Calculated properties

Formula & Space group & Case & Theory & Calculated band gap [eV] & measured \\
\hline
beta-GaS & P63/mmc & sheet, 1 layer & PBE+D3 & 2.44 & GaS (beta-GaS, hexagonal layered, P63/mmc): band gap = 2.44 eV (few layers, 10.3 nm, spectroscopic imaging ellipsometry) \\